Calculated properties

According to PBE, LiCaBi (Pnma) has a V/N of 26 A^3/atom. According to r2SCAN+rVV10, Ag2CdSnTe4 (I-42m) has a V/N of 33 A^3/atom. At the r2SCAN+rVV10 level, SnI<sub>2</sub>F<sub>2</sub> (R3) shows a V/N of 29 A^3/atom. At the r²SCAN level, GdAg2 (I4/mmm) shows a V/N of 22 A^3/atom. Measurements on it find a volume of 21.84 Å³/atom (diffraction). At the PBE level, Ti3InB4 (P-6m2) shows a V/N of 11 A^3/atom. At the r2SCAN+U level, CsMoCl4 (Cmcm) shows a V/N of 33 A^3/atom. According to r²SCAN, TcMn<sub>2</sub>C (Pnma) has a V/N of 11 A^3/atom. According to r²SCAN, KScBr4 (Cmc21) has a V/N of 33 A^3/atom. At the vdW-DF-cx level, NbSeCl (R3m) shows a V/N of 21 A^3/atom. According to r²SCAN, ThMn<sub>2</sub>B<sub>2</sub> (I4/mmm) has a V/N of 14 A^3/atom. According to r²SCAN, BaCuTh<sub>2</sub>S<sub>5</sub> (I4/mcm) has a V/N of 23 A^3/atom. At the r²SCAN level, K<sub>2</sub>CuNbS<sub>4</sub> (Fddd) shows a V/N of 26 A^3/atom. Experiment gives it a volume of 26.50 Å³/atom (diffraction). According to r²SCAN, TlIrSe<sub>2</sub> (R-3m) has a V/N of 23 A^3/atom. According to r2SCAN+rVV10, K3ScBi2 (Ibam) has a V/N of 41 A^3/atom. According to PBE, NbWNi2B2 (Pmc21) has a V/N of 11 A^3/atom. According to r²SCAN, LiYSe<sub>2</sub> (I4<sub>1</sub>/amd) has a V/N of 23 A^3/atom. At the r2SCAN+rVV10 level, MgMn2P2 (P-4m2) shows a V/N of 19 A^3/atom. At the PBE level, Zr5CuAs3 (P63/mcm) shows a V/N of 18 A^3/atom. According to r²SCAN, Na6Li6Mg (P6/mmm) has a V/N of 29 A^3/atom. At the r²SCAN level, Ti<sub>4</sub>TaSi<sub>3</sub> (I4/mcm) shows a V/N of 15 A^3/atom. At the r2SCAN+rVV10 level, Mo<sub>3</sub>Te<sub>3</sub>Se (R-3) shows a V/N of 25 A^3/atom. At the r²SCAN level, LiCdBO3 (P-6) shows a V/N of 11 A^3/atom. Measurements on it find a volume of 10.83 Å³/atom (diffraction). According to r²SCAN, HfOS (P213) has a V/N of 15 A^3/atom. At the r2SCAN+rVV10 level, MnO (I-4m2) shows a V/N of 13 A^3/atom. Experiment gives MnO (Fm-3m) a volume of 10.96 Å³/atom (diffraction).